First-principles data

[PW91] Na3OCl in Pm-3m: volume per atom = 19 A^3/atom; vs expt.: volume = 18.18 Å³/atom (diffraction)
[SevenNet-0+D3(BJ) (machine-learned potential)] Sb2S3 in Pnma: volume per atom = 23 A^3/atom; vs expt.: volume = 24.38 Å³/atom (293 K, diffraction)
[PET-OMat-S (machine-learned potential)] rock-salt NaBr in Fm-3m: volume per atom = 27 A^3/atom; vs expt.: volume = 26.65 Å³/atom (305 K, diffraction)
[PET-OMat-S (machine-learned potential)] MoCo3 in Pm-3m: volume per atom = 11 A^3/atom; vs expt.: MoCo3 (P63/mmc): volume = 11.69 Å³/atom (diffraction)
[SevenNet-l3i5 (machine-learned potential)] MnCuZn2 in P4/mmm: volume per atom = 13 A^3/atom
[PBEsol] Cd3ZnSeSTe2 in Cm: volume per atom = 29 A^3/atom
[CHGNet 0.3.0 (machine-learned potential)] Ga4Sb3As in P-43m: volume per atom = 28 A^3/atom
[LAK] Al2AsP in P-4m2: volume per atom = 22 A^3/atom
[PBEsol] Hf2GeSiO8 in I-4: volume per atom = 10 A^3/atom
[PBE+D3(BJ)] ordered W0.5Mo0.5Se2 in Pmmn: volume per atom = 20 A^3/atom
[PBE+D3(BJ)] TiSn2S6 in C2/m: volume per atom = 21 A^3/atom
[PET-MAD-S 1.6 (machine-learned potential)] rock-salt NbC in Fm-3m: volume per atom = 11 A^3/atom; vs expt.: volume = 11.16 Å³/atom (diffraction)